DFT results

Calculations on InGa3P2Bi2 [Amm2] with SevenNet-0 (machine-learned potential) (remark: doubtful: it relaxed to a cell whose proportions differ from the given one's by over 8%) yield an atomic volume of 28.2 A^3/atom.
Calculations on monteponite (CdO) with LDA yield an atomic volume of 12.6 A^3/atom. Experimentally, it has a volume of 12.94 Å³/atom (diffraction).
With r²SCAN+D4, we obtain for ordered Cs0.5Li0.5I [P4/nmm, No. 129] an atomic volume of 41.4 A^3/atom.
Calculations on AuBC4N4 [P-43m, No. 215] with OFR2 yield an atomic volume of 18.2 A^3/atom.